Simulation summary

Calculations on HfInS<sub>2</sub> (R-3m, No. 166) with GGA-PBEsol yield a calculated electronic band gap of 0.00 eV.
Calculations on ScInGa<sub>2</sub>N<sub>4</sub> (I-4, No. 82) with vdW-DF-cx yield a calculated electronic band gap of 1.91 eV.
With HSE, we obtain for MgZn<sub>2</sub>Te<sub>3</sub> (Imm2, No. 44) a calculated electronic band gap of 2.51 eV.
Calculations on 4H hexagonal silver (under uniaxial strain of +2.4% in the [11-20] direction) with HISS yield a calculated electronic band gap of 0.00 eV. When unstrained Ag (Fm-3m) is measured, the band gap is 0 eV (a metal, no gap).
Calculations on In4P2AsSb (P3m1) with WC yield a calculated electronic band gap of 0.00 eV.
With HSE, we obtain for La<sub>4</sub>Pd<sub>2</sub>Zn<sub>3</sub>Ag<sub>3</sub> (Fmm2, No. 42) a calculated electronic band gap of 0.00 eV.
With M06-SX, we obtain for Be<sub>2</sub>CuAlS<sub>4</sub> (I-42m, No. 121) a calculated electronic band gap of 3.70 eV.
Calculations on GdCoSi3 (Fmm2) with HISS yield a calculated electronic band gap of 0.00 eV.
With r²SCAN, we obtain for MgZnO<sub>2</sub> (P-6m2, No. 187) (remark: doubtful: two programs disagree under PBEsol) a calculated electronic band gap of 1.79 eV. As measured, Mg0.5Zn0.5O (alloy) has a band gap of 4.5 eV (film).
Calculations on spinel zinc gallate (Fd-3m, No. 227) (pressure: 6 GPa) with HSE yield a calculated electronic band gap of 4.58 eV.
With HSE, we obtain for MgCdZn<sub>2</sub>O<sub>4</sub> (I-42m, No. 121) a calculated electronic band gap of 2.47 eV.
With HSE, we obtain for V<sub>2</sub>Si (I4/mcm, No. 140) a calculated electronic band gap of 0.00 eV.
With M06-SX, we obtain for Mg<sub>2</sub>ZnSSe<sub>2</sub> (P3m1, No. 156) a calculated electronic band gap of 3.23 eV.
Calculations on PtTeSe (P3m1, No. 156) with LDA (remark: doubtful: it relaxed to a cell whose proportions differ from the given one's by over 8%) yield a calculated electronic band gap of 0.00 eV.
Calculations on Sc<sub>4</sub>InB<sub>2</sub>S (P-6m2, No. 187) with HISS yield a calculated electronic band gap of 0.00 eV.
With LDA, we obtain for TaNb<sub>3</sub>Mo<sub>4</sub> (Pmm2, No. 25) a calculated electronic band gap of 0.00 eV.
With HSE, we obtain for Cs<sub>2</sub>NaAsBr<sub>2</sub>Cl<sub>4</sub> (I4/mmm, No. 139) a calculated electronic band gap of 3.60 eV.
Calculations on Au<sub>3</sub>AgZn<sub>4</sub> (R-3m, No. 166) with HSE03 yield a calculated electronic band gap of 0.00 eV.
Calculations on SnHfSi<sub>2</sub>O<sub>8</sub> (Cmmm, No. 65) with sX-LDA yield a calculated electronic band gap of 4.55 eV.
With SOGGA, we obtain for HfZr4Au (P4/mmm) a calculated electronic band gap of 0.00 eV.
With WC, we obtain for Pb<sub>5</sub>SnS<sub>6</sub> (C2/m, No. 12) (remark: doubtful: the gap is so narrow that the bands may be crossed or inverted) a calculated electronic band gap of 0.10 eV.
Calculations on GaAl<sub>3</sub>As<sub>2</sub>Bi<sub>2</sub> (P3m1, No. 156) (at the lattice parameters of GaAl<sub>3</sub>As<sub>2</sub>Sb<sub>2</sub>) with HSE yield a calculated electronic band gap of 0.00 eV.
With GGA-PBEsol, we obtain for CdGeO3 ilmenite (R-3) a calculated electronic band gap of 1.60 eV.
With PBEsol0, we obtain for α-vanadium pentoxide (Pmmn, No. 59) (under biaxial strain of -1.5% in the (100) plane) a calculated electronic band gap of 4.05 eV. Experimentally, unstrained V2O5 (Pmmn) has an optical gap of 2.31 eV (powder, diffuse reflectance).
Calculations on KNa<sub>2</sub>POS<sub>3</sub> (Cm, No. 8) (+4.5% biaxial (001) strain at constant perpendicular cell length) with revM06 yield a calculated electronic band gap of 5.34 eV.
With GW (G0W0 from PBEsol), we obtain for SrCa<sub>5</sub>O<sub>6</sub> (C2/m, No. 12) (under biaxial strain of -1.5% in the (001) plane) a calculated electronic band gap of 5.64 eV.
Calculations on ScIn<sub>2</sub>S<sub>4</sub> (Imma, No. 74) with SG4 yield a calculated electronic band gap of 0.00 eV.
With HSE, we obtain for Ti<sub>4</sub>VMo<sub>3</sub>C<sub>4</sub> (R3m, No. 160) a calculated electronic band gap of 0.00 eV.
Calculations on Ag2CdGeTe2Se2 (C2) with HSE yield a calculated electronic band gap of 0.73 eV.
Calculations on In<sub>2</sub>Al<sub>3</sub>PAs<sub>4</sub> (I-4m2, No. 119) (sheared by +3.6% between the [001] and [100] axes) with HSE yield a calculated electronic band gap of 1.73 eV.
Calculations on SrGaScS<sub>4</sub> (P4/nbm, No. 125) with HSE yield a calculated electronic band gap of 3.67 eV.
Calculations on In4AlP4Sb (Imm2) (+1.5% uniaxial strain along [010]) with GGA-PBEsol yield a calculated electronic band gap of 0.27 eV.